formula & space group & case & functional & remark & result & observed \\
\hline
ordered PbS0.5Se0.5 & P4/nmm & - & TPSS & - & calculated minimum direct energy gap 0.342 eV & PbS0.5Se0.5 (alloy, Fm-3m): band gap 0.33 eV (300 K) \\
Al2O3 (alumina) & R3m & under biaxial strain of -3% in the (0001) plane & DFT-r2SCAN & - & volume 8.6 Å3/atom & unstrained Al2O3 (R-3c): volume 8.48 Å³/atom (diffraction) \\
Hf2MoSi6 & I4/mmm & on the lattice of W2MoSi6 & DFT-PBEsol & - & calculated band gap Eg 0.00 eV & - \\
BeCu2 & Fd-3m & - & DFT-PBEsol & - & calculated band gap Eg 0.00 eV & - \\
WS2 (tungsten disulfide) & R-3m & - & AM05 & doubtful: it includes the strain energy of another functional's geometry & E_f -0.68 eV/atom & WS2 (P63/mmc): formation enthalpy -259.4 kJ/mol (thermochemical tables) \\
ordered GaSe0.75S0.25 & P3m1 & - & DFT-HSE06 & - & calculated band gap Eg 1.89 eV & - \\
rock-salt cesium chloride & - & under biaxial strain of +2% in the (001) plane & DFT-PBEsol & - & ρ_calc 3.290 g/cm^3; mean nearest-neighbour (NN) spacing 3.430 angstrom; shortest Cs–X distance (X in the first shell) 3.430 angstrom; longest Cs bond length in the first coordination shell 3.519 angstrom; perpendicular strain ε⊥ along the (001) normal -0.577 % & unstrained CsCl (halite type, Fm-3m): density 3.23 g/cm³ (high-temperature phase) \\
NaSrTa2O6 & Cmmm & under biaxial strain of +2% in the (001) plane, other dimensions fixed & DFT-PBEsol & doubtful & density of states within about 0.2 eV of the Fermi energy 0.171 states/eV per atom; total energy per atom referenced to zero strain 11.22 meV per atom; direction-averaged in-plane stress σip (positive for tension) 7.567 GPa & - \\
AuCoAs2 & P-3m1 & under biaxial strain of -1.5% in the (10-10) plane & PET-MAD-S 1.6 (machine-learned potential) & - & direction-averaged in-plane stress σip (positive for tension) -1.333 GPa & - \\
NiAs-type manganese selenide & - & under biaxial strain of +1% in the (0001) plane & DFT-PBEsol & - & volume 17.9 Å3/atom & unstrained MnSe (P63mc): volume 24.70 Å³/atom (diffraction) \\
MnFePtCo & P4mm & - & DFT-PBEsol & - & net magnetic moment μ 2.13 μB/atom & - \\
CdHg2Zn3S6 & Cm & - & SevenNet-l3i5+D3(BJ) (machine-learned potential) & - & Hill-averaged shear modulus GH 17.98 GPa; Young's modulus (Voigt–Reuss–Hill average) 49.33 GPa; ν (Hill average) 0.372; aggregate compressional wave velocity VP 3.987 km/s; transverse sound velocity vt of the polycrystalline aggregate 1.799 km/s; Debye characteristic temperature from elastic data 214.0 K & - \\